First-principles data

Q: What does r2SCAN give for MgZrCuAg (F-43m, no. 216)?
A: The volume is 18 Å³ per atom.

Q: What does r²SCAN+rVV10 give for Rb2MgZr2Te6 (C2/m, no. 12)?
A: The volume is 36 Å³ per atom.

Task: estimate the r2SCAN result for CaNi6Ga6 (Immm, no. 71).
Answer: volume 13 Å³ per atom

Q: What does r2SCAN give for Cm3AsS5Cl2 (Cc)?
A: The volume is 23 Å³ per atom.

Task: estimate the r2SCAN result for Sr2Ag3InAl4 (P-4m2, no. 115).
Answer: volume 23 Å³ per atom

Task: estimate the r2SCAN result for Tl2GeF4 (Fmm2, no. 42).
Answer: volume 23 Å³ per atom

Task: estimate the r²SCAN+rVV10 result for BaSn2Bi (Cmcm).
Answer: volume 33 Å³ per atom

Q: What does r²SCAN+rVV10 give for RbTlHg2Br6 (C2/c)?
A: The volume is 35 Å³ per atom.

Task: estimate the r2SCAN result for Ti4Pd3Cu2 (C2/m).
Answer: volume 15 Å³ per atom

Task: estimate the r2SCAN result for Ca2LaMg9 (R-3m, no. 166).
Answer: volume 27 Å³ per atom

Q: What does r²SCAN+U+rVV10 give for NiSnF4 (C2)?
A: The volume is 14 Å³ per atom.

Task: estimate the r2SCAN result for La2Mg3Ni2Zn (Cm).
Answer: volume 21 Å³ per atom

Task: estimate the r2SCAN result for TlCu(SO4)2 (P-3, no. 147).
Answer: volume 14 Å³ per atom

Q: What does r2SCAN give for NdSmO2(O2) (Cm, no. 8)?
A: The volume is 14 Å³ per atom.

Task: estimate the r²SCAN+rVV10 result for NaTl5Cl6 (C2/m, no. 12).
Answer: volume 30 Å³ per atom

Q: What does r²SCAN+rVV10 give for C10H10N2O2 (P21/c, no. 14)?
A: The volume is 9 Å³ per atom.
As measured, it has a volume of 9.60 Å³/atom (98 K, diffraction).

Q: What does r2SCAN give for Ni4AlSi (Pmc21, no. 26)?
A: The volume is 11 Å³ per atom.

Task: estimate the r2SCAN result for La8FeNi2 (C2/m, no. 12).
Answer: volume 32 Å³ per atom

Task: estimate the r²SCAN+U+rVV10 result for NiBr3 (R-3, no. 148).
Answer: volume 25 Å³ per atom

Q: What does r2SCAN give for CuAu2Zn (I4/mmm)?
A: The volume is 15 Å³ per atom.

Q: What does r2SCAN give for Ba2Ta5O9 (P4/mmm, no. 123)?
A: The volume is 13 Å³ per atom.

Q: What does r²SCAN+rVV10 give for C2H3CuO2 (P21/m, no. 11)?
A: The volume is 9 Å³ per atom.
In the lab, C2H3CuO2 (P21/m) shows a volume of 9.88 Å³/atom (213 K, diffraction).

Task: estimate the r2SCAN result for Nb4NiGa (P4/mcc, no. 124).
Answer: volume 16 Å³ per atom

Q: What does r2SCAN give for BaSr3Ga2 (Pmc21, no. 26)?
A: The volume is 39 Å³ per atom.